First-principles data

DFT-r2SCAN run on FeB-type TiSi finished: volume per atom = 14.8 Å^3/atom
PET-MAD-S 1.6+D3(BJ) (machine-learned potential) run on ZrHf₂S₂Se₄ (#8), under 8 GPa pressure finished: volume per atom = 20.9 Å^3/atom
PET-OMat-S (machine-learned potential) run on GeSi₇ (#146) finished: volume per atom = 18.8 Å^3/atom
BLYP run on Ag4SnIn (R3), at 8 GPa finished: volume per atom = 19.7 Å^3/atom
DFT-PBEsol run on CsGeBrCl2 (P4/mmm) finished: volume per atom = 29.9 Å^3/atom
GFN1-xTB (tight binding) run on ReMo₃S₈ (#44), under 3 GPa pressure (remark: doubtful: it relaxed to a cell whose proportions differ from the given one's by over 8%) finished: volume per atom = 16.8 Å^3/atom
DFT-PBEsol run on monoclinic GaInO₃, biaxial ε∥ = +4.5%, (010) plane finished: volume per atom = 13.2 Å^3/atom; vs measured: unstrained GaInO3 (P63/mmc): volume = 11.42 Å³/atom (diffraction)
SevenNet-0 (machine-learned potential) run on Zn₂Na (#191), under 4 GPa pressure finished: volume per atom = 17.6 Å^3/atom